When CdInPS in R3m is calculated with LDA, the computed band gap Eg is 0.48 eV.
We ran r2SCAN+rVV10 on IrPt3 in Pmmm (remark: doubtful: it includes the strain energy of another functional's geometry) and found that its E_form is 0.06 eV/atom.
When PtMn in P4/mmm (+2.25% equibiaxial strain in (110)) is calculated with PBEsol, the volume per atom is 14.2 Å³ per atom. As measured, unstrained PtMn (P4/mmm) has a volume of 14.66 Å³/atom (diffraction).
We ran HSE06 on WNi2 in Immm and found that its computed band gap Eg is 0.00 eV.
When GaGe in Cmc21 is calculated with PBEsol, the volume per atom is 21.1 Å³ per atom.
When ordered Na0.5Li0.5InSe2 in I-4 (in the unit cell of NaLiGa2Se4) is calculated with r2SCAN, the static εr is 7.8.
When Ag3VTe4 in P-43m is calculated with PET-MAD-S 1.6 (machine-learned potential), the E_form is -0.19 eV/atom.
When ZrPtAl in P63/mmc is calculated with PBEsol, the E_form is -0.98 eV/atom.
When RbKPdBr3Cl in Pm is calculated with PET-MAD-S 1.6 (machine-learned potential), the volume per atom is 34.3 Å³ per atom.
We ran PET-OMat-S (machine-learned potential) on SrCr2C2 in I4/mmm (-1% equibiaxial strain in (001)) (remark: without LO-TO splitting) and found that its ω_max(Γ) is 592 cm-1.
We ran PBEsol on Mg7S2Se3Te2 in R3m (+1% biaxial strain in the (0001) plane) and found that its energy difference ΔE with respect to the unstrained lattice is 1.320 meV atom⁻¹ and its mean in-plane stress σ∥ (positive = tensile) is 0.778 GPa.
We ran PET-OMat-S (machine-learned potential) on CoCuAg8 in Cmmm (remark: not the ground state) and found that its bulk modulus B0 is 93 GPa.
When TiNb3C2N2 in P4/mmm is calculated with r2SCAN, the unit cell dimension a is 4.404 Å, the lattice constant c is 4.419 Å, the mass density is 7.335 g cm⁻³ and the mean nearest-neighbor separation is 2.202 Å.
When NiSb2 in Fm-3m is calculated with PBEsol, the density of states within about 0.2 eV of the Fermi energy is 0.342 states/eV per atom, the ⟨vF⟩ is 5.813 10⁵ m/s, the Voigt–Reuss–Hill shear modulus is 24.21 GPa, the isotropic Young's modulus in the Voigt–Reuss–Hill (VRH) scheme is 67.09 GPa, the c11 is 178.5 GPa and the c12 is 57.03 GPa.
When ScS in P-6m2 (in the unit cell of ScSe) is calculated with r2SCAN, the mean nearest-neighbor separation is 2.765 Å and the mean S-site bond distance (CN = 6) is 2.765 Å.
We ran HSE06+D3(BJ) on ordered PtS1.25Se0.75 in Pm (remark: doubtful: it relaxed to a cell whose proportions differ from the given one's by over 8%) and found that its volume per atom is 17.8 Å³ per atom.